Within HSEsol, ZrWS2 [Pmm2] is found to have a calculated energy band gap of 0.00 eV.
Within WC, HgTe [P3$_{2}$21, #154] (uniaxial strain ∥ [1$\bar{1}$00]: -2.25%) is found to have a calculated energy band gap of 0.31 eV. In the lab, unstrained HgTe (phase not stated) shows a band gap of 0.0 eV (zero-gap material).
Within PBE, monoclinic HfO2 [P21/c] (+1.5% uniaxial strain along [010]) is found to have a calculated energy band gap of 4.02 eV. When unstrained HfO2 (monoclinic, P21/c) is measured, the band gap is 5.7 eV.
Within WC, TaMoC$_{2}$ [R$\bar{3}$m, #166] is found to have a calculated energy band gap of 0.00 eV.
Cd$_{2}$ZnBr$_{6}$ [P$\bar{3}$m1, #164] was studied in HSE06@PBE, where its calculated energy band gap equals 3.87 eV.
Within vdW-DF, ScCu$_{3}$Se$_{3}$ [R$\bar{3}$, #148] is found to have a calculated energy band gap of 0.87 eV.
CaSrTi$_{2}$O$_{6}$ [P4mm, #99] was studied in PBEsol, where its calculated energy band gap equals 1.78 eV.
SnMgO$_{2}$ [P4mm, #99] was studied in HSE06@PBE, where its calculated energy band gap equals 2.25 eV.
Within r2SCAN, HfTiO4 [Pc] (-1.5% uniaxial strain along [001]) is found to have a calculated energy band gap of 3.66 eV. When HfTiO4 (orthorhombic, Pbcn) is measured, the optical gap is 3.42 eV (film, as deposited, indirect allowed transition, XPS Hf:Ti 0.48:0.52, optical absorption).
Within BLYP, WCoGe [P3$_{1}$12, #151] is found to have a calculated energy band gap of 0.00 eV.
OsRu$_{3}$P$_{8}$ [C2/m, #12] was studied in HSEsol, where its calculated energy band gap equals 1.16 eV.
epsilon-InSe [P$\bar{6}$m2, #187] was studied in HSE06@PBE, where its calculated energy band gap equals 0.89 eV. Measurements on it find a band gap of 1.31 eV (4 K, near-band-edge photoluminescence peak).